How well do first-principles methods describe BaGa2H2 (P-3m1)?

Lattice constant a. Calculations give 4.483 Å with PBEsol, 4.553 Å with PBE and 4.514 Å with r2SCAN. Measurements give 4.529 Å.

Volume. Calculations give 16.64 Å³/atom with PBEsol, 17.25 Å³/atom with rev-vdW-DF2, 17.5 Å³/atom with r2SCAN, 17.49 Å³/atom with HSE06, 18.1 Å³/atom with mBEEF, 17.94 Å³/atom with PET-OMat-S (machine-learned potential), 17.97 Å³/atom with PBE, 16.78 Å³/atom with PET-OMAD-S (machine-learned potential), 17.15 Å³/atom with r2SCAN+D3, 16.77 Å³/atom with HSEsol, 17.11 Å³/atom with vdW-DF-cx, 17.18 Å³/atom with r2SCAN+rVV10, 17.51 Å³/atom with PET-MAD-S 1.6 (machine-learned potential) and 17.61 Å³/atom with SCAN. Experiment gives 17.40 Å³/atom (diffraction).

Lattice constant c. Calculations give 4.779 Å with PBEsol, 4.958 Å with r2SCAN and 4.937 Å with PBE. Measurements give 4.899 Å (diffraction).